Compound & Symmetry & System & Theory & Remark & Result & experiment \\
\hline
AlCu$_2$Ag & #216 & P = 6 GPa & WC & - & atomic volume 13.1 Å3/atom & - \\
GaAlAsN & #24 & - & PBEsol & - & average electron effective mass 0.14 m_e & - \\
germanium monoselenide (GeSe) & - & isolated sheet, uniaxially strained in-plane by -2%, normal to a shortest lattice vector & LDA & - & ionization potential 4.45 eV & - \\
Sn$_2$HgPb$_2$Te$_5$ & #99 & +2% equibiaxial strain in (001) & PET-OMAD-S (machine-learned potential) & - & atomic volume 31.6 Å3/atom & - \\
Na$_2$FBr & #166 & at the lattice parameters of Na$_2$FCl & HSE06@PBE & - & theoretical band gap E$_g$ 4.33 eV & - \\
ordered Hf$_{0.8}$Zr$_{0.2}$N & #139 & -2% equibiaxial strain in (001) & r²SCAN & - & atomic volume 11.2 Å3/atom & - \\
LaNaSeTe & #160 & - & PET-MAD-S 1.6 (machine-learned potential) & - & Hill shear modulus 20.09 GPa; polycrystalline Young's modulus (Hill) 49.77 GPa; second-order elastic constant C$_{11}$ 69.84 GPa; second-order elastic constant C$_{12}$ 21.05 GPa; second-order elastic constant C$_{13}$ 17.02 GPa; second-order elastic constant C$_{33}$ 43.74 GPa & - \\
TaGaSe$_4$ & #10 & under uniaxial strain of +3% in the [001] direction & PBE+D3(BJ) & - & density of states within about 0.2 eV of the Fermi energy 0.300 states/eV per atom; strain energy E$_s$ 4.959 meV/atom; stress along the uniaxial loading direction (positive for tension) 2.442 GPa & - \\
scandium oxysulfide (Sc$_2$O$_2$S) & #139 & - & LDA (VWN) & - & harmonic average of the effective mass of holes over crystal directions 0.620 m_e & - \\
Al3Ga3WO12 & R3 & - & optB86b-vdW & - & atomic volume 9.7 Å3/atom & - \\
rhombohedral gallium trifluoride & - & - & PBE & - & ε$_s$ 6.9 & - \\
NbTa$_2$N$_3$ & #174 & - & PET-OMat-S (machine-learned potential) & without LO-TO splitting & top zone-centre optical mode 650 1/cm & - \\
K$_{10}$N$_3$I & #187 & under uniaxial strain of +2.4% in the [0001] direction & PBEsol & - & atomic volume 36.8 Å3/atom & - \\
ordered InP$_{0.4}$As$_{0.4}$Sb$_{0.2}$ & #119 & - & LDA & - & atomic volume 27.5 Å3/atom & - \\
ZnSiPAs & R3m & -2% biaxial strain in the (0001) plane & PBE & - & atomic volume 20.4 Å3/atom & - \\
ReSTe & #187 & - & SevenNet-0 (machine-learned potential) & doubtful: it includes the strain energy of another functional's geometry & formation energy from the elements -0.02 eV per atom & - \\
HgCaAsI & #25 & - & PBE+SOC & doubtful & harmonic average of the effective mass of holes over crystal directions 1.946 m_e & - \\
HfGe2SiO8 & Pmmm & - & PBEsol & - & softest optical mode frequency at q = 0 (negative if unstable) 90.43 1/cm & - \\
LuGaAl2O6 & Cm & - & PBEsol & without LO-TO splitting & top zone-centre optical mode 798 1/cm & - \\
SrPbTi2O6 & P4/mmm & at 12 GPa & r²SCAN & - & a-axis length 3.848 Å; lattice constant c 7.702 Å; volumetric mass density 7.084 g/cm3; nearest-neighbor distance averaged over all atoms 2.079 Å; minimum distance from O to its nearest neighbors 1.913 Å; longest O–neighbour distance in the first coordination sphere 1.939 Å & - \\
Cd$_2$MgS$_2$Se & #156 & -2.4% equibiaxial strain in (11-20) & HSE06@PBE & - & theoretical E$_g$^dir 1.970 eV & - \\
Pb$_3$Sn & #156 & - & r2SCAN+SOC & doubtful & electronic DOS g(E$_F$) 0.229 states/eV per atom & - \\
ordered In$_{0.5}$Al$_{0.5}$P & #156 & - & PBEsol & - & ε$_s$ 11.8 & - \\
mercury(I) tellurite (Hg$_2$TeO$_3$) & #28 & P = 0.5 GPa & r2SCAN+D3(BJ) & - & a-axis length 11.23 Å; lattice parameter b 5.841 Å; lattice constant c 3.504 Å; volumetric mass density 8.329 g/cm3; nearest-neighbor distance averaged over all atoms 1.993 Å; minimum distance from O to its nearest neighbors 1.865 Å & Hg2TeO3 (Pma2): a = 10.576, b = 5.958, c = 3.749 Å (diffraction, on the paper's own axes); Hg2TeO3 (magnolite, Pma2) at ambient pressure: density 8.12 g/cm³ (X-ray) \\